Computed values

With LDA (VWN), we obtain for Sr2PtTeO6 (I4/m) a calculated lowest direct band-gap energy E_dir of 0.294 eV. With GFN1-xTB (tight binding), we obtain for Ga2AlAs3 (Imm2) (remark: without LO-TO splitting) a highest-frequency Γ mode without LO–TO splitting of 325 cm^-1. With r²SCAN, we obtain for GaAl3N4 (Pm) an effective mass of electrons of 0.29 m0. Calculations on InN (P63/mmc) with PBE+D3(BJ) yield a mean atomic volume of 13.3 Å3/atom. Experimentally, InN (P63mc) has a volume of 15.39 Å³/atom (diffraction). With SevenNet-l3i5 (machine-learned potential), we obtain for monoclinic NiWO4 (+3% uniaxial deformation along [100], cell otherwise fixed) (remark: not the ground state; without LO-TO splitting) a highest-frequency Γ mode without LO–TO splitting of 827 cm^-1. Experiment gives unstrained NiWO4 (monoclinic wolframite, P2/c) a highest zone-centre phonon of 892 cm⁻¹ (single crystal, 300 K, polarized Raman scattering). With GGA-PBE, we obtain for Li4CuInSn2 (R-3m) a mean atomic volume of 17.9 Å3/atom. Calculations on AlLuO3 (P-3m1) with RPBE yield a direction-averaged hole mass mh (harmonic mean) of 1.010 m0. Calculations on Cu2O (Pn-3m) with GW (G0W0@PBE) yield a calculated VBM–CBM gap of 1.25 eV. Experimentally, Cu2O (Pn-3m) has a band gap of 2.2 eV (0 K). With GGA-PBEsol, we obtain for wurtzite ZnS (P63mc) ((0001) in-plane biaxial strain of -1.6%) a calculated VBM–CBM gap of 2.15 eV. Experiment gives unstrained ZnS (2H, P63mc) a band gap of 3.91 eV (2 K, gap at Gamma). With r²SCAN, we obtain for Pd2Si (P-62m) (+2.4% uniaxial deformation along [1-100], cell otherwise fixed) a calculated VBM–CBM gap of 0.00 eV. As measured, unstrained Pd2Si (P-62m) has a band gap of 0 eV (a metal, no gap). Calculations on CaZrCd4Sb4 (P2/m) ((001) in-plane biaxial strain of -1%) with GGA-PBEsol yield a mean atomic volume of 26.1 Å3/atom. Calculations on GaBP2 (R3m) (+2% biaxial (0001) strain at constant perpendicular cell length) with HSE06@PBE yield a calculated lowest direct band-gap energy E_dir of 1.804 eV. With GGA-PBEsol, we obtain for Ca3NbO4 (Pm-3m) a ΔEf of -2.55 eV/atom. With GGA-PBE, we obtain for RuPb2TaO6 (Fm-3m) an electronic density of states near the Fermi level (within about 0.2 eV) of 0.333 states/eV per atom, a spin polarization P close to the Fermi level of -81.52 % and a maximum spin magnetic moment on a single atom of 0.759 μ_B. With vdW-DF-cx, we obtain for murashkoite (FeP) (remark: doubtful: it includes the strain energy of another functional's geometry) a ΔEf of -0.69 eV/atom. Measurements on it find a formation enthalpy of -28 kcal/mol, or -0.607 eV/atom (298 K). With GGA-PBE, we obtain for BaCaHfTiO6 (F-43m) a density of 6.215 g/cm3, an average nearest-neighbour interatomic distance of 2.167 angstrom, a lattice parameter along the a axis of 8.113 angstrom and a Ca-site bond length averaged over the 12 nearest neighbours of 2.869 angstrom. With GGA-PBE, we obtain for Mg3HgTe4 (R3m) an effective mass of electrons of 0.09 m0. With PBE+D4, we obtain for MgCdZn3S5 (R3m) a ΔEf of -0.97 eV/atom. With WC, we obtain for Nb2AsP (Cm) (uniaxial [100] strain of +1.6%) an electronic density of states near the Fermi level (within about 0.4 eV) of 0.299 states/eV per atom. Calculations on Sn4S3Se (Imm2) (uniaxial [100] strain of -2%) with DFT-LDA yield a mean atomic volume of 23.1 Å3/atom. With r²SCAN, we obtain for Mg6SiO8 (P63mc) a calculated VBM–CBM gap of 1.20 eV. Calculations on cubic CdSe (F-43m) ((111) in-plane biaxial strain of +0.75%) with GW (G0W0@PBE) yield a calculated lowest direct band-gap energy E_dir of 1.200 eV. Measurements on unstrained CdSe (sphalerite, F-43m) find a band gap of 1.7 eV (300 K, direct). With PBE+D3(BJ), we obtain for InAlN2 (P3m1) an effective mass of electrons of 0.13 m0. Calculations on InGaAl2Sb4 (P-4m2) with r²SCAN yield a mean atomic volume of 30.6 Å3/atom.